First-principles data

compound  space group  system  method  remark  net spin moment [μB per atom]  experiment
FeCoB2  Amm2  (010) surface, 7.2 Å film  DFT (PBE)  -  0.41  -
CoFe (11-20) surface  P-6m2, no. 187  6.2 Å thick film  DFT (PBE)  -  2.23  -
MnFeGaBi (100) surface  Pmn2₁, no. 31  4.1 Å thick film  DFT (PBE)  -  1.40  -
YMn₆Si₄Ge₂  P6/mmm, no. 191  -  DFT (PBE)  -  0.86  -
tolbachite (CuCl2)  C2/m  -  LDA (VWN)  -  0.03  -
TiCrSe2  P-3m1  -  HSE06 hybrid DFT  -  1.00  -
Co₃NiCu₂ (100) surface  C2/m, no. 12  4.1 Å thick film  DFT-LDA  -  0.93  -
V₂FeCoPd₆Ni₆  I-42m, no. 121  -  DFT (PBEsol)  -  0.53  -
VC (vanadium(IV) carbide)  P-6m2, no. 187  -  r2SCAN meta-GGA  -  0.40  -
L10 NiAu  -  -  DFT (PBE)  -  0.17  -
Fe₂As (diiron arsenide)  P4/nmm, no. 129  -  DFT (PBEsol)  -  1.05  -
GdY₂Fe₉  R3m, no. 160  -  r2SCAN meta-GGA  -  2.24  -
FePdPb4  I422  -  DFT (PBE)  -  0.40  -
ZrFe₆SiGe₅  P-6m2, no. 187  -  DFT-LDA  -  0.53  -
PdIrCo6  Pmm2  -  DFT (PBE)  -  1.29  -
Pt₂Ni (0001) surface  P-3m1, no. 164  6.5 Å thick film  WC  -  0.54  -
ZnNi₃TiSiO₈  R3m, no. 160  -  DFT (PBE)  -  0.43  -
FePtNi  P3m1  -  DFT (PBEsol)  -  1.22  -
hexagonal Gd2O3  P-3m1  (0001) surface, 17.9 Å film  DFT (PBE)  -  2.80  -
Co₂Pd  -  (110) surface slab, approx. thickness: 7 Å, orientation: {100} (parent cubic basis)  DFT (PBE)  -  1.32  -
FePd (iron palladium)  R-3m, no. 166  (11-20) surface plane, 6.7 Å thick film  DFT (PBEsol)  -  1.68  -
VPt2Se6  C2/m  sheet, 1 layer  r2SCAN+rVV10  doubtful: the cell's symmetry or starting geometry may have kept it from a lower structure  0.11  -
scheelite-type yttrium chromate(V)  -  (001) surface plane, 8.4 Å thick film  DFT (PBEsol)  -  0.17  -
Fe₂Co₂PdPtMn₂  R3m, no. 160  -  DFT (PBE)  -  2.11  -
MnFe₅ (100) surface  P2/m, no. 10  4.8 Å thick film  r2SCAN meta-GGA  doubtful  2.04  -
1T-chromium ditelluride  -  two-dimensional (2D) nanosheet, 2-layer  r2SCAN+rVV10  -  0.86  -
FeSb₂ (iron diantimonide)  Pnnm, no. 58  -  DFT (PBE)  -  0.32  -
Hf2VS4Se2  Cm  sheet, 1 layer  DFT-LDA  -  0.12  -
Cr₂SbTe  P-6m2, no. 187  -  DFT-LDA  -  1.54  -
TiCoNiAl  P4mm, no. 99  -  DFT (PBE)  -  0.21  -
LiNbO3-type GaFeO₃  R3c, no. 161  -  PBE+U  not the ground state  1.00  GaFeO3 (orthorhombic Pc2_1n, Pna21): saturation moment per atom 0.09 μB (ceramic, 5 K, vibrating sample magnetometry)
MnSeO₄ (manganese(II) selenate)  Cmcm, no. 63  -  DFT (PBE)  -  0.83  -